Calculated properties

compound; space group; case; theory; remark; result; experiment
Sn3SSe5; Cm; -; LDA; -; conduction-band effective mass 0.30 mₑ; -
Rb3TaO8; I-42m; point defect F_O (site 1 of 2), site fraction 1/16; LDA; -; "M_tot per cell 1 μB; largest local magnetic moment (spin contribution) 0.254 μB"; -
TcNi; P4/mmm; -; PBEsol; -; ρλ along the c-axis 4.875 10⁻¹⁶ Ω m²; -
TiTaRu2; P4/mmm; (110) surface, 4.3 Å film; PET-OMat-S (machine-learned potential); -; surface energy per unit area 2.20 J/m2; -
Pt2CuAl2; P3m1; point defect Ru_Pt (next to 5 Al, 3 Cu and 3 Pt), site fraction 1/12; LDA; -; near-Fermi-level density of states (DOS, window half-width ≈ 0.4 eV) 0.438 states/eV per atom; -
rock-salt NbC; Fm-3m; (001) surface, 6.7 Å film; PBEsol; -; work function Φ 3.62 eV; NbC (Fm-3m): work function 4.1 eV
Al5GaSb2As4; P3m1; -; r2SCAN+D3(BJ); -; hole effective mass mh* harmonically averaged over directions 0.225 mₑ; -
(0001) ScHf3 surface; P63/mmc; 10.1 Å slab; PW91; -; near-Fermi-level density of states (DOS, window half-width ≈ 0.2 eV) 1.317 states/eV per atom; -
In2AlAs3; I-4m2; (100) surface, 10.5 Å film; r2SCAN; -; valence band maximum below the vacuum level 5.20 eV; -
2H-WSSe; P63mc; sheet, 1 layer; r2SCAN+D3(BJ); -; cleaving energy 0.48 J/m2; -
CuBiOTe; P4/nmm; F substituting for O, 1 in 8; PBE; -; "a-axis lattice constant 4.068 Å; unit-cell parameter c 9.750 Å; average distance from the impurity site to the 4 nearest atoms 2.529 Å; change in average atomic volume 0.555 %"; -
(010) ordered NiGe0.5Si0.5 surface; Pmc21; 5.7 Å slab; PBEsol; -; work function Φ 4.45 eV; -
CsCuCl2Br; Cmcm; -; PET-OMat-S (machine-learned potential); -; average volume per atom 30.9 A^3/atom; -
(110) ordered W0.8Mo0.2 surface; C2/m; 12.7 Å slab; PBE; -; surface energy per unit area 3.49 J/m2; -
ordered W0.5Mo0.5S1.75Te0.25; P3m1; neutral point defect Mo_W (next to 6 S), 36-atom supercell, elemental reference states; optB88-vdW; doubtful: it includes the strain energy of another functional's geometry; defect formation energy -0.14 eV; -
ordered Cs0.5K0.5Br; R-3m; neutral point defect Cs_K, 28-atom supercell; PBE; -; "theoretical widest gap in the density of states around EF 4.269 eV; theoretical energy gap between occupied and unoccupied states 4.269 eV"; -